Simulation summary

GGA-PBEsol gives PdGdGe (space group P-62m) a V/N of 19 Å³/atom.
Experiment gives unstrained Ti2CaO4 (Cmcm) a volume of 10.87 Å³/atom (diffraction). PET-MAD-S 1.6 (machine-learned potential) gives Ti2CaO4 (space group Cmcm) (ε_biax = -0.5% in the (001) plane) a V/N of 11 Å³/atom.